Simulation summary

| Formula | Symmetry | System | Theory | Remark | Result | measured |
|---|---|---|---|---|---|---|
| tetragonal Pt₆GaAs | P4/mmm | - | r2SCAN meta-GGA | - | computed VBM–CBM gap 0.00 eV | - |
| orthorhombic Ga₂PAs | Pmn2₁ | +1% biaxial strain in the (001) plane | GFN1-xTB (tight binding) | - | mean atomic volume 23.4 Å^3/atom | - |
| trigonal Ga₂TeSe | P3m1 | -1.2% biaxial strain in the (0001) plane | PBE+D3(BJ) | - | directionally averaged hole effective mass (harmonic mean) 0.146 m_e; energy relative to the unstrained structure 2.518 meV/atom; average in-plane normal stress (+ tensile, − compressive) -1.174 GPa | - |
| orthorhombic CoPdNi₂ | Pmm2 | -1.2% biaxial strain in the (010) plane | PET-OMat-S (machine-learned potential) | - | energy relative to the unstrained structure 3.657 meV/atom; average in-plane normal stress (+ tensile, − compressive) -4.252 GPa | - |
| tetragonal TaWSi₂ | P4/mmm | - | GGA-PBE | - | lowest ω_opt(Γ) (< 0 if imaginary) -83.69 cm⁻¹ | - |
| trigonal InAl₃N₄ | P3m1 | +2% biaxial strain in the (0001) plane | PET-MAD-S 1.6 (machine-learned potential) | - | mean atomic volume 12.0 Å^3/atom | - |
| tetragonal Sn₅OS₄ | I4/mmm | - | MACE-MPA-0 (machine-learned potential) | - | lowest ω_opt(Γ) (< 0 if imaginary) -218.4 cm⁻¹ | - |
| thortveitite-type Zn₂V₂O₇ | - | at 1.5 GPa | GGA-PBE | - | longest V bond length in the first coordination shell 1.757 Å; volumetric change -3.694 % | - |
| trigonal HfTiSe₄ | P3̄m1 | - | optB88-vdW | - | density of states N(E) averaged over approximately EF ± 0.2 eV 0.198 states/eV per atom | - |
| hexagonal NiAl | P6̄m2 | - | GGA-PBEsol | - | density ρ 5.837 g/cm3; average distance from each atom to its closest neighbor 2.460 Å; a 2.729 Å; cell length c 3.779 Å; mean distance d_avg of the 12 nearest atoms from the Al site 2.595 Å | NiAl (Pm-3m): density 5.86 g/cm³ |
| Ti2NbGe6 | C222 | -3% biaxial strain in the (010) plane | r2SCAN meta-GGA | - | a 4.794 Å; lattice parameter b 8.664 Å; cell length c 6.567 Å; density ρ 7.602 g/cm3; average distance from each atom to its closest neighbor 2.601 Å; shortest Ge–neighbor distance in the first coordination shell 2.596 Å | - |
| HfZrCN | Pm | +2% uniaxial strain along [010] | PET-OMat-S (machine-learned potential) | - | mean atomic volume 12.5 Å^3/atom | - |
| rhombohedral Pb₄CdSeTe₄ | R3m | - | rev-vdW-DF2 | - | CBM effective mass 0.17 m_e | - |
| orthorhombic MnCoPtNi₅ | Immm | - | AM05 | doubtful: it includes the strain energy of another functional's geometry | ΔEf -0.05 eV atom⁻¹ | - |
| tetragonal Sr₂TiSnO₆ | P4/mmm | - | LAK | doubtful | directionally averaged hole effective mass (harmonic mean) 1.100 m_e | - |
| alpha-quartz SiO₂ | P3₂21 | +1% biaxial strain in the (0001) plane | non-SCC DFTB (tight binding) | - | mean atomic volume 12.5 Å^3/atom | unstrained SiO2 (P3121): volume 12.56 Å³/atom (diffraction) |
| tetragonal HgBa₂CuO₄ | P4/mmm | +3% biaxial strain in the (001) plane | r2SCAN meta-GGA | without LO-TO splitting | maximum zone-center phonon frequency (no LO-TO splitting) 615 cm⁻¹ | - |
| monoclinic Ta₃NbC₄ | P2/c | - | r2SCAN meta-GGA | - | density of states N(E) averaged over approximately EF ± 0.4 eV 0.302 states/eV per atom | - |
| rhombohedral La₃YO₆ | R3̄ | -1% biaxial strain in the (0001) plane | GGA-PBE | - | computed Eg (direct) 3.877 eV | - |
| monoclinic GeTi₂O₆ | C2 | - | GGA-PBE | - | ΔEf -2.54 eV atom⁻¹ | - |
| eta-AuSn₄ | Ccce | +1.5% biaxial strain in the (010) plane, other dimensions held | SCAN | - | density of states N(E) averaged over approximately EF ± 0.2 eV 0.433 states/eV per atom; energy relative to the unstrained structure 5.345 meV/atom; average in-plane normal stress (+ tensile, − compressive) 1.824 GPa | - |
| CaZn3O4 | Amm2 | - | GGA-PBE | - | GH 26.08 GPa; Hill-averaged Young's modulus 71.99 GPa; Hill-averaged Poisson ratio 0.380; polycrystalline P-wave velocity 5.551 km s⁻¹; S-wave velocity of the polycrystalline material 2.441 km s⁻¹ | - |
| cubic NiSi₂ | Fm3̄m | - | GGA-PBEsol | without LO-TO splitting | maximum zone-center phonon frequency (no LO-TO splitting) 330 cm⁻¹ | - |
| tetragonal Cd₂MgN₂ | I4/mmm | - | MACE-MPA-0 (machine-learned potential) | - | mean atomic volume 15.2 Å^3/atom | - |
| FeCoB2 | P21/m | +1.5% uniaxial strain along [010], other dimensions held | GGA-PBE | - | total magnetic moment per atom 0.27 μB per atom | - |
| monoclinic MnNi₂SnS₆ | Cm | +3% biaxial strain in the (001) plane | rev-vdW-DF2 | - | longest S bond length in the first coordination shell 2.617 Å; lattice strain perpendicular to the (001) planes -2.071 % | - |
| monoclinic In₃Se₂S | Cm | -3% biaxial strain in the (001) plane | PBE+D3(BJ) | - | directionally averaged hole effective mass (harmonic mean) 0.261 m_e; energy relative to the unstrained structure 13.63 meV/atom; average in-plane normal stress (+ tensile, − compressive) -2.667 GPa | - |
| monoclinic IrPt₃GeSi₃ | Pm | - | GGA-PBE | - | density of states N(E) averaged over approximately EF ± 0.2 eV 0.244 states/eV per atom | - |
| bcc Co | - | - | revPBE | - | mean atomic volume 11.3 Å^3/atom | Co (Fm-3m): volume 11.13 Å³/atom (291 K, diffraction) |
| HfTiO4 | P-3m1 | - | PBE+D3(BJ) | - | GH 38.03 GPa; Hill-averaged Young's modulus 96.15 GPa; elastic tensor component C11 339.5 GPa; elastic tensor component C12 89.07 GPa; elastic tensor component C13 8.43 GPa | - |
| rhombohedral GeBiSbTe₄ | R3m | +0.8% uniaxial strain along [1-100] | rev-vdW-DF2 | doubtful | density of states N(E) averaged over approximately EF ± 0.2 eV 0.176 states/eV per atom | - |
| SnSe2 | Pa-3 | - | MACE-MPA-0 (machine-learned potential) | doubtful: it includes the strain energy of another functional's geometry | relative energy (octahedral 1T polymorph taken as zero) 206.7 meV/atom | - |